Au3Cd (Pm-3m), at 12 GPa | vdW-DF-C09 (remark: doubtful) | ⟨vF⟩: 11.58 10⁵ m/s
rock-salt InN (Fm-3m) | PBE+rVV10L | average volume per atom: 12.9 Å^3/atom [measured: InN (P63mc): volume 15.39 Å³/atom (diffraction)]
Pd2LaGe2 (I4/mmm, No. 139), at 2 GPa | PBE (remark: without LO-TO splitting) | highest optical phonon frequency at Γ: 225 cm⁻¹
ordered PbS0.5Se0.5 (R-3m, No. 166), relaxed from the Cm phase | r2SCAN | formation enthalpy: -0.68 eV atom⁻¹
Fe4Cr (C2/m, No. 12) | MACE-MPA-0 (machine-learned potential) | average volume per atom: 11.8 Å^3/atom
In2O3 (Pbca) | HSE06@PBE | calculated direct gap Eg,dir: 2.304 eV [measured: In2O3 (Ia-3): optical gap 3.7 eV]
ordered Hf0.25Zr0.75O2 (C222, No. 21) | PBEsol+U (remark: doubtful) | directionally averaged hole effective mass (harmonic mean): 1.163 m_0
W3NbC4 (Imm2, No. 44), (100) plane strained biaxially by -3% | PBE | density of electronic states g(E) within roughly 0.2 eV on either side of the Fermi level: 0.351 states/eV per atom | strain energy: 48.58 meV per atom | direction-averaged in-plane stress σip (positive for tension): -24.60 GPa
TaSrP2Br (Ima2, No. 46), lattice parameters set to SrTaP2Cl values | LAK | density of electronic states g(E) within roughly 0.2 eV on either side of the Fermi level: 0.177 states/eV per atom
GeSb2S4 (R3m, No. 160), at 3 GPa | rVV10 (remark: without LO-TO splitting) | highest optical phonon frequency at Γ: 292 cm⁻¹
TiWN (P31m) | PET-MAD-S 1.6 (machine-learned potential) | average volume per atom: 12.0 Å^3/atom
LiW2O6 (Fm-3m) | PBEsol | formation enthalpy: -2.22 eV atom⁻¹